Computed values

Q: What does PBEsol give for Fe₉HfSc₂ (space group R3̄m, No. 166)?
A: The lattice constant a is 4.762 Å and the lattice constant c is 23.54 Å.

Q: What does BEEF-vdW give for Sn₂Ti₆O (space group Fm3̄m, No. 225) (remark: doubtful: it includes the strain energy of another functional's geometry)?
A: The formation energy is -0.78 eV/atom.

Q: What does r²SCAN give for a (100) slab of TiSiC₂ (space group P4̄m2, No. 115) (4.8 Å thick layer)?
A: The work function is 4.49 eV.

Q: What does r²SCAN give for PdCrAs (space group Pnma, No. 62)?
A: The density of states within about 0.4 eV of the Fermi level is 0.340 states/eV per atom, the spin polarisation near the Fermi level is 26.25 % and the largest spin moment on one atom is 3.453 μB.

Task: estimate the PBEsol+SOC result for Mg2CoAs2O8 (space group P-1).
Answer: magnetic moment 0.23 μB/atom

Task: estimate the PET-MAD-S 1.6 (machine-learned potential) result for Ti(Al)⁰ (site 1 of 3) in Al₃Cu₂Ti (space group Pm, No. 6) (relative to the pure elements, supercell of 24 atoms).
Answer: formation energy 0.23 eV

Q: What does PBEsol give for Ti(Ta) in BiTa₃K₄O₁₂ (space group Im3̄m, No. 229) (1 of 6 replaced)?
A: The calculated widest gap near the Fermi level is 0.733 eV and the calculated gap between filled and empty levels is 0.000 eV.

Q: What does r²SCAN give for V(Ba)⁰ in MoHfBa₂O₆ (space group Fm3̄m, No. 225) (40-atom supercell)?
A: The mean outward shift of the defect site's first shell of neighbours is 0.060 Å and the largest shift of a host atom is 0.067 Å.

Task: estimate the HSEsol result for Bi(As) in Th3P4-type Th₃As₄ (6.25% Bi-doped) (remark: doubtful: the k-mesh, or the interpolation on it, may be too coarse).
Answer: calculated widest gap near the Fermi level 0.569 eV and calculated gap between filled and empty levels 0.569 eV
Experiment gives undoped Th3As4 (I-43d) a band gap of 0.43 eV (experimental value quoted from the Gmelin handbook).

Q: What does PBEsol give for N substituting for O in MnRhAsO (space group P4/nmm) (1 in 8)?
A: The substitution energy is 2.18 eV.

Q: What does HSE06 give for SnPb₅S₆ (space group P2/m, No. 10)?
A: The calculated smallest direct gap is 0.488 eV.

Task: estimate the MACE-MPA-0 (machine-learned potential) result for a neutral Ge vacancy (site 1 of 2) in GeSi7 (space group R3m) (48-atom cell, Ge-rich).
Answer: formation energy 2.61 eV

Task: estimate the PBEsol result for ReCoSr₂O₆ (space group P2₁/c, No. 14) (remark: not the ground state).
Answer: magnetic moment 0.20 μB/atom

Task: estimate the PBEsol result for B(O) in BiLa₃O (space group R3̄m, No. 166) (1 of 7 replaced).
Answer: substitution energy 5.99 eV

Q: What does LDA give for Pb₂HgSr₄ (space group R3̄m, No. 166) (remark: doubtful: it includes the strain energy of another functional's geometry)?
A: The formation energy is -0.63 eV/atom.

Task: estimate the r2SCAN+D3(BJ)-ATM+SOC result for BiSbSSe₂ (space group P2/m, No. 10) (remark: doubtful: the gap is so narrow that the bands may be crossed or inverted).
Answer: calculated band gap 0.10 eV

Q: What does HSE06 give for a (110) slab of Ga₂SiS (space group I4̄2d, No. 122) (9.8 Å thick layer)?
A: The surface energy is 0.71 J/m2.

Task: estimate the SOGGA result for ordered Zr₀.₂₅Ti₀.₇₅AuIn₂ (space group I4/mmm, No. 139).
Answer: density of states within about 0.4 eV of the Fermi level 0.500 states/eV per atom and energy of mixing from TiAuIn2 and ZrAuIn2 in the P4/mmm structure 4.248 meV/atom

Q: What does HISS give for the (010) surface of GdNbO4 (space group C2/c) (11.0 Å film)?
A: The magnetic moment is 1.17 μB/atom.

Q: What does HSE06 give for In substituting for Ge (site 3 of 3) in K2Cu3Ge5O14 (space group P-1) (1 in 5) (remark: doubtful)?
A: The calculated widest gap near the Fermi level is 1.217 eV.

Q: What does SevenNet-l3i5 (machine-learned potential) give for a (001) slab of Bi₂SSe₂ (space group Pnma, No. 62) (11.5 Å thick layer)?
A: The surface energy is 0.14 J/m2.

Q: What does HSE06 give for Cuᵢ⁰ in AgFrF₅ (space group C2/m, No. 12) (relative to the pure elements, supercell of 28 atoms) (remark: doubtful: it includes the strain energy of another functional's geometry)?
A: The formation energy is -2.24 eV.

Q: What does r2SCAN+SOC give for NbZnF₆ (space group P312, No. 149)?
A: The density of states within about 0.4 eV of the Fermi level is 0.931 states/eV per atom.

Q: What does optB86b-vdW give for a film, in (101) orientation, of RhNb (ca. 11 Å thick, outermost niobium exchanged for tantalum)?
A: The work function is 4.67 eV.